Computed values

## Zr3CoSi3 (space group C2/m)
r2SCAN results
mean density of states in a window of roughly ±0.4 eV centred on EF: 0.513 states/eV per atom

## C6H12Se2 (space group P-1), pressurized to 1.5 GPa
HSE06+D3 results
calculated bandgap energy: 2.64 eV

## CoCu4Si2S7 (space group C2)
PBEsol results
remark: not the ground state
magnetization M: 0.21 Bohr magnetons per atom

## C10H10Cl2HgN6O2 (space group P-1), pressurized to 6 GPa
rVV10 results
remark: without LO-TO splitting
maximum zone-center phonon frequency (no LO-TO splitting): 3369 cm^-1

## rock-salt NbC (space group Fm-3m), -0.8% biaxial strain in the (110) plane
MACE-MPA-0 (machine-learned potential) results
energy relative to the unstrained structure: 2.799 meV/atom
direction-averaged in-plane stress σip (positive for tension): -4.968 GPa

## rock-salt YS (space group Fm-3m)
PBEsol results
mean density of states in a window of roughly ±0.2 eV centred on EF: 0.436 states/eV per atom
mean carrier speed at the Fermi energy: 9.030 10⁵ m/s
arithmetic mean of the Voigt and Reuss shear moduli: 49.67 GPa
Hill-averaged Young's modulus: 128.6 GPa
C11: 263.3 GPa
C12: 24.52 GPa
experiment: shear modulus 48.88 GPa (single crystal, isotropic average of ultrasonic single-crystal elastic constants), Young's modulus 125.5 GPa (single crystal, isotropic average of ultrasonic single-crystal elastic constants), C11 250 GPa, C12 20 GPa

## Ru4NiAl5 intermetallic (space group C2/m), constrained to the Ru4NiSi5 lattice
PBEsol results
mean density of states in a window of roughly ±0.2 eV centred on EF: 0.479 states/eV per atom
arithmetic mean of the Voigt and Reuss shear moduli: 138.5 GPa
Hill-averaged Young's modulus: 354.9 GPa
ν_VRH: 0.281
polycrystalline longitudinal sound velocity: 7.460 km s⁻¹
speed of sound (shear waves, polycrystal): 4.116 km s⁻¹

## Ag12NiIn3 (space group P4/mmm), +1.2% uniaxial strain along [001]
MACE-MPA-0 (machine-learned potential) results
volume: 18.3 A^3/atom

## ordered Cd0.6Hg0.4S (space group Imm2), (001) biaxial strain, ε∥ = +1.5%, ε⊥ = 0
Stillinger-Weber (force field) results
energy relative to the unstrained structure: 5.059 meV/atom
direction-averaged in-plane stress σip (positive for tension): 2.098 GPa

## MgHgZn2TeSe3 (space group Cm), -1.5% biaxial strain in the (001) plane
HSE06 results
calculated direct band gap: 1.729 eV
hole effective mass (harmonic mean over directions): 0.301 mₑ
energy relative to the unstrained structure: 2.432 meV/atom
direction-averaged in-plane stress σip (positive for tension): -0.910 GPa

## cesium rhenium fluoride CsReF6 (space group R-3m)
MS2 results
magnetization M: 0.25 Bohr magnetons per atom

## TaHf5SiC3 (space group P3m1)
PET-OMat-S (machine-learned potential) results
volume: 16.1 A^3/atom

## RuCu3Al6 intermetallic (space group P3m1)
HSE06 results
volume: 15.0 A^3/atom

## sodium lanthanum silver chloride NaLaAg2Cl6 (space group R3), pressurized to 6 GPa
GW (G0W0@HSE06) results
calculated bandgap energy: 5.12 eV

## tungsten manganese aluminum boride WMn2AlB4 (space group Pmmm)
HSE06 results
mean density of states in a window of roughly ±0.2 eV centred on EF: 0.262 states/eV per atom
electron spin polarization in an energy window around EF: -45.87 %
largest atomic spin magnetic moment: 2.607 Bohr magnetons

## Al3Ga3P4Sb2 (space group P3m1), constrained to the Ga3Al3P4As2 lattice
PBEsol results
incompressibility: 96 GPa